In experiments on CuTlSe2 (I-42d), the formation enthalpy is -98 kJ/mol (at 298 K, by electromotive force measurements). According to r2SCAN meta-GGA, chalcopyrite CuTlSe2 has a formation energy of -0.30 eV atom⁻¹.
At the DFT (PBEsol) level, Mg2Sn2SbPAs2 in P1 (2 + 2 superlattice) shows a volume per atom of 28.3 A^3/atom.
At the PBEsol+DMFT level, Mo2Ni3Pt3 in #166 (1 + 1 superlattice) shows a largest local d moment surviving at long times in the paramagnet of 0.628 μB, an instantaneous d-shell moment (maximum over sites) of 1.904 μB and a ratio of the quasiparticle effective mass to the band mass of 1.414.
According to SevenNet-0 (machine-learned potential), Ca2LuGeN in #123 has a volume per atom of 20.8 A^3/atom.
According to r2SCAN+rVV10+SOC, a freestanding sheet of MnSeTe has a net spin moment of 1.04 μ_B/atom.
According to revPBE0, ordered Sn0.25Si0.75 in #122 has a computed electronic band gap of 1.73 eV.
At the r2SCAN meta-GGA level, U2BiSbTe2 in #11 (2 + 2 superlattice) shows a near-Fermi-level density of states (DOS, window half-width ≈ 0.4 eV) of 0.928 states/eV per atom, a degree of spin polarisation around E_F of 82.91 % and a largest atomic spin magnetic moment of 2.702 μB.
At the DFT-LDA level, CrHfC2 in #141 shows a near-Fermi-level density of states (DOS, window half-width ≈ 0.4 eV) of 0.707 states/eV per atom, a degree of spin polarisation around E_F of 31.39 % and a largest atomic spin magnetic moment of 0.838 μB.
At the vdW-DF level, NbMoCN in #187 (4 + 4 superlattice) shows a near-Fermi-level density of states (DOS, window half-width ≈ 0.4 eV) of 0.547 states/eV per atom.
According to r2SCAN meta-GGA, Sr2CaIn2Sb4 in #12 has a near-Fermi-level density of states (DOS, window half-width ≈ 0.4 eV) of 0.158 states/eV per atom.
At the MS1 level, Y3Ru2Cd in #123 (remark: doubtful: the average over energy may be far from the value at the Fermi level itself, and can even change the other way) shows a near-Fermi-level density of states (DOS, window half-width ≈ 0.4 eV) of 0.564 states/eV per atom.
When MnFe2Si (Fm-3m) is measured, the saturation moment per atom is 0.6 μB (L2_1, 5 K, bulk, prepared at 900 C). At the rMS-RPBEl level, MnFe2Si in Fm-3m shows a net spin moment of 0.75 μ_B/atom.
According to SevenNet-0 (machine-learned potential), Eu2HFCl2 in #115 (1 + 1 superlattice) has a Hill shear modulus of 21.72 GPa, a Hill-averaged Young's modulus of 56.05 GPa, a max. Γ phonon freq. (computed cell) of 905.2 cm^-1, an isotropic Poisson ratio (VRH) of 0.290, an isotropic aggregate V_P of 3.611 km s⁻¹ and a transverse elastic wave velocity in the polycrystal of 1.963 km s⁻¹.
According to DFT (PBEsol), ordered Zr0.5Ti0.5SiO4 in #51 (2 + 2 superlattice) has a computed electronic band gap of 2.60 eV.
According to DFT (PBEsol), Co3Pt in #123 has a crystal density of 13.15 g/cm³, a mean NN distance of 2.475 angstrom, a lattice parameter a of 2.602 angstrom, a cell length c of 6.935 angstrom and an average distance from Pt to its 12 nearest neighbors of 2.619 angstrom.
At the r2SCANh level, ordered Ga0.5Al0.25In0.25Se0.5S0.5 in #156 (1 + 1 superlattice) shows a computed electronic band gap of 2.23 eV.
At the HSE06+D3(BJ) level, TaNbS4 in P-3m1 (2 + 2 superlattice) shows a computed electronic band gap of 0.00 eV.
At the rev-vdW-DF2 level, ordered Si0.5Ge0.5SSe in #12 (1 + 1 superlattice) shows a hole conductivity effective mass (directional harmonic mean) of 1.356 m0.
At the BLYP level, Hf3Nb3Sn2 in #155 (1 + 1 superlattice) shows a near-Fermi-level density of states (DOS, window half-width ≈ 0.4 eV) of 1.287 states/eV per atom.
At the mBEEF level, Ti3Ag3Pt2 in #166 (2 + 2 superlattice) (remark: doubtful: it includes the strain energy of another functional's geometry) shows a formation energy of -0.34 eV atom⁻¹.
At the HSE06 hybrid DFT level, MnFeNi4GaSi in #123 (3 + 3 superlattice) shows a net spin moment of 1.09 μ_B/atom.
According to HSE06 hybrid DFT, LaYAl2O6 in #123 (2 + 2 superlattice) has a hole conductivity effective mass (directional harmonic mean) of 0.941 m0 and a median optical excitation energy of 11.04 eV.
At the LDA+SOC level, 1T-TaS2 in P-3m1 shows a computed electronic band gap of 0.00 eV.
According to TPSS, PdAu in Fd-3m (2 + 2 superlattice) has a near-Fermi-level density of states (DOS, window half-width ≈ 0.4 eV) of 0.705 states/eV per atom.